Calculated properties

Formula  Space group  expt.  Method  Heat of formation [eV per atom]
CaFe2O4-type CaCo2O4  -  -  r2SCAN  -1.91
CSc5Si3  P63/mcm, #193  -  r2SCAN+rVV10  -0.79
NaCuTa2O6  P42/nmc  -  r2SCAN  -2.56
quartz (O2Si)  P3221, #154  formation enthalpy = -910.7 kJ/mol (alpha quartz, single crystal, 298.15 K)  r2SCAN  -3.02
CHfTa  R-3m, #166  -  r2SCAN  -0.69
Pt2Si  P-62m  Pt2Si (I4/mmm): formation enthalpy = -190 kJ/mol (298.15 K, calorimetry)  r2SCAN  -0.65
OSc3Zn  Pm-3m, #221  -  r2SCAN  -1.52
Mg2NSc2  P-3m1, #164  -  vdW-DF-cx  -0.87
Hf3B2N2  P63/mmc  -  r2SCAN  -1.54
La3O12Ti4  R32, #155  -  r2SCAN  -3.56
PV3  I-4, #82  -  r2SCAN  -0.72
In5Te2Zr3  I4/mmm, #139  -  r2SCAN  -0.54
GeTa2  I4/mcm, #140  -  r2SCAN  -0.33
B10C6Sc5Ti6  P3m1, #156  -  r2SCAN+rVV10  -0.95
Ca2CdO12Ti2ZnZr2  P42, #77  -  r2SCAN  -3.09
AlO4W  C2/m, #12  -  r2SCAN  -2.71